Compound; Symmetry; System; Functional; Remark; Result; measured
SnGeSi₆C₈; Cm, monoclinic; -; PBE+D3; -; computed Eg 0.85 eV; -
Ga₂AlPAs₂; I-4m2, tetragonal; (100)-oriented surface, 5.9 Å film; HSE06@PBE; -; E_vac − E_VBM 5.61 eV; -
Hf₄Al₂CN; P-3m1, trigonal; neutral aluminum interstitial (Alᵢ), 32-atom cell; PBEsol; -; DOS near EF (about ±0.4 eV) 0.335 states/eV per atom; -
zinc blende aluminum arsenide; F-43m, cubic; (110)-oriented surface, 12.2 Å film; LAK; -; E_vac − E_VBM 5.68 eV; AlAs (F-43m): ionisation energy = 6 eV
CuNiSn₈; C222, orthorhombic; -; PBEsol; -; "DOS near EF (about ±0.4 eV) 0.411 states/eV per atom; maximum zone-centre phonon frequency ω_max of the modelled cell 178.0 cm⁻¹; formation energy referenced to the Ccce phases of CuSn₄ and NiSn₄ -1.982 meV atom⁻¹"; -
Cd₃Br₄Cl₂; P-1, triclinic; ultrathin sheet, 2 layers; rev-vdW-DF2; -; electron affinity 4.45 eV; -
B2 ScAl; Pm-3m, cubic; gold atom occupying an aluminum lattice site (Au_{Al}), 1 in 16; SevenNet-0 (machine-learned potential); -; substitution energy E_sub -0.65 eV; -
titanium tribromide; -; ultrathin sheet; RPBE; doubtful; "DOS near EF (about ±0.4 eV) 0.756 states/eV per atom; spin polarization ratio near the Fermi energy 99.77 %"; -
GaAl₇As₄Sb₄; Cm, monoclinic; -; PBEsol; -; E_f -0.23 eV per atom; -
Hf₄CN; Cmmm, orthorhombic; (100)-oriented surface, 7.6 Å film; PBEsol; doubtful: it includes the strain energy of another functional's geometry; surface energy γ 2.60 J/m^2; -
BiSI; Pnma; (010) surface, 4.2 Å film; HSE06@PBE; -; E_vac − E_VBM 6.86 eV; BiSI (Pnma): ionisation energy = 6.1 eV (approximate, BiOI contamination on sample surface)
Ti₃NiO₆; R3, rhombohedral; -; PET-OMat-S (machine-learned potential); -; K0 198 GPa; -
ordered ZnS₀.₇₅Se₀.₂₅; Cm, monoclinic; (010)-oriented surface, 3.8 Å film; PBE0@PBE; -; computed direct gap Eg,dir 4.909 eV; -
ZrTiSi4; P2/c; (001) surface, 4.3 Å film; r2SCAN; -; computed Eg 0.00 eV; -
Cd4SSeTe2; Cm; -; Stillinger-Weber (force field); without LO-TO splitting; highest-frequency Γ mode without LO–TO splitting 340 cm⁻¹; -
MnFe2; P-3m1; -; PBEsol; -; "lattice parameter a 3.926 angstrom; lattice parameter c 4.807 angstrom; mass density 8.626 g cm⁻³; average nearest-neighbor distance ⟨dNN⟩ 2.392 angstrom; shortest interatomic distance 2.389 angstrom"; -
beta-manganese pyrovanadate; C2/m, monoclinic; -; PBE+U; not the ground state; largest atomic spin magnetic moment 4.575 Bohr magnetons; Mn2V2O7 (alpha, triclinic, P-1): ordered moment = 5.19 μB (single crystal, for Mn, 4 K, single-crystal neutron diffraction refinement)
KCl; -; (110) film, about 9 Å thick, with Na for the outermost K; PBE; -; electron affinity 2.30 eV; -
rhodium(III) sulfide; R-3c, rhombohedral; -; PBE; -; "lattice parameter a 6.006 angstrom; lattice parameter c 15.88 angstrom; mass density 6.063 g cm⁻³; average nearest-neighbor distance ⟨dNN⟩ 2.361 angstrom; shortest interatomic distance 2.361 angstrom"; Rh2S3 (orthorhombic, Pbcn): density = 6.4 g/cm³
germanium phosphide; C2/m, monoclinic; ultrathin sheet, 2 layers; PBEsol+D3(BJ); -; computed direct gap Eg,dir 0.977 eV; bulk GeP (C2/m): band gap = 0.9 eV
ScGaAl₂O₆; R3, rhombohedral; neutral gallium-on-scandium antisite (Ga_{Sc}), 40-atom cell, from the pure elements; PET-OMat-S (machine-learned potential); -; defect formation energy 4.13 eV; -
hexagonal gallium phosphide; -; (11-20)-oriented surface, 11.5 Å film; optB88-vdW; doubtful: it includes the strain energy of another functional's geometry; surface energy γ 0.85 J/m^2; GaP (zinc-blende, F-43m): surface energy = 1.9 J/m² ((110) face)
bcc iron; Im-3m, cubic; (111)-oriented surface, 5.7 Å film; PBE; -; magnetic moment 2.66 μ_B/atom; -
manganese selenide; P6₃/mmc, hexagonal; (10-10)-oriented surface, 13.1 Å film; LDA; not the ground state; magnetic moment 1.87 μ_B/atom; -
Bi₂InSbS₂Te₄; Pm, monoclinic; ultrathin sheet, 2 layers; HSE06@PBE; doubtful; E_vac − E_VBM 5.10 eV; -
LaY; R3m, rhombohedral; (11-20)-oriented surface, 3.7 Å film; r2SCAN; -; electron work function 2.68 eV; -
tetragonal SrHfO3; I4/mcm; -; PBEsol; -; "mass density 7.763 g cm⁻³; average nearest-neighbor distance ⟨dNN⟩ 2.170 angstrom; lattice parameter a 5.708 angstrom; lattice parameter c 8.250 angstrom; mean separation ⟨d⟩ between hafnium and its 6 closest neighbors 2.065 angstrom"; SrHfO3 (perovskite): density = 7.74 g/cm³ (from unit-cell volume)
antimony trisulfide; R-3m, rhombohedral; ultrathin sheet, 2 layers; MS2; -; E_vac − E_VBM 5.66 eV; -
Cd₂Sn₂As₃P; C2, monoclinic; -; PBE; -; "GH 23.93 GPa; polycrystalline Young's modulus (Hill) 61.83 GPa; maximum zone-centre phonon frequency ω_max of the modelled cell 299.6 cm⁻¹; formation energy referenced to the I-42d phases of CdSnAs₂ and CdSnP₂ 2.213 meV atom⁻¹; Poisson's ratio (Voigt–Reuss–Hill average) 0.292; longitudinal sound velocity vl (polycrystalline) 3.949 km s⁻¹"; -
Y2CdSe4; I41/amd; As substituting for Se, 1 in 16; PBE; doubtful; "cell spin magnetic moment 0.187 Bohr magnetons; largest atomic spin magnetic moment 0.053 Bohr magnetons"; -
Al₂InGaP₃As; Cm, monoclinic; -; PBE+rVV10L; doubtful: it includes the strain energy of another functional's geometry; formation energy referenced to the Cm phases of In₃GaP₃As and Al₃GaP₃As 10.93 meV atom⁻¹; -
PbCdTe₂; R-3m, rhombohedral; (10-10)-oriented surface, 7.8 Å film; PBEsol; -; E_vac − E_VBM 4.87 eV; -